Calculated properties

Crystal	Symmetry	System	Theory	Remark	top zone-centre optical mode [cm-1]	experimental value
LuSbS4	C2/c	-	r2SCAN	without LO-TO splitting	362	-
Pb₃HgSe₂Te₂	P3m1, #156	-	PBEsol	without LO-TO splitting	159	-
Hf₃W₂	R3̄m, #166	-	HSE06	without LO-TO splitting	204	-
InAlGa2TeSe3	Cm	-0.8% biaxial strain in the (100) plane	r²SCAN+D3(BJ)	without LO-TO splitting	381	-
BeAg₂SiTe₄	I4̄, #82	-	r2SCAN	without LO-TO splitting	426	-
Ba₆GeO₈	Fm3̄m, #225	-	PET-OMat-S+D3(BJ) (machine-learned potential)	without LO-TO splitting	429	-
Nb2W2C3	R3m	-	PET-OMAD-S (machine-learned potential)	without LO-TO splitting	706	-
Pb₃SnO₆	R3̄, #148	P = 3 GPa	PET-OMat-S (machine-learned potential)	without LO-TO splitting	632	-
Cu₂Al₂SSe₃	C2, #5	-	PET-OMAD-S+D3(BJ) (machine-learned potential)	without LO-TO splitting	424	-
ZrWV4	F-43m	-	HSE06	without LO-TO splitting	315	-
La₂AsSe	P4/mmm, #123	-	N12	without LO-TO splitting	171	-
hexagonal diamond Si	P63/mmc	+1.5% shear strain between [1-100] and [0001]	HSE06	without LO-TO splitting	523	unstrained Si (4-layer polytype, P63/mmc): highest zone-centre phonon = 516 cm⁻¹ (powder, Raman at room temperature)
FeAsTe	P2₁/c, #14	under uniaxial strain of -2% in the [010] direction	HSE06	without LO-TO splitting	356	-
Ca2HgNAs	P4/mmm	-	PET-OMAD-S (machine-learned potential)	without LO-TO splitting	562	-
Be₂Cd₄SeTe₅	P3m1, #156	-	r2SCAN	without LO-TO splitting	515	-
epsilon-Ti₂N	P4₂/mnm, #136	under uniaxial strain of +1.5% in the [110] direction, other dimensions fixed	PBEsol	without LO-TO splitting	650	-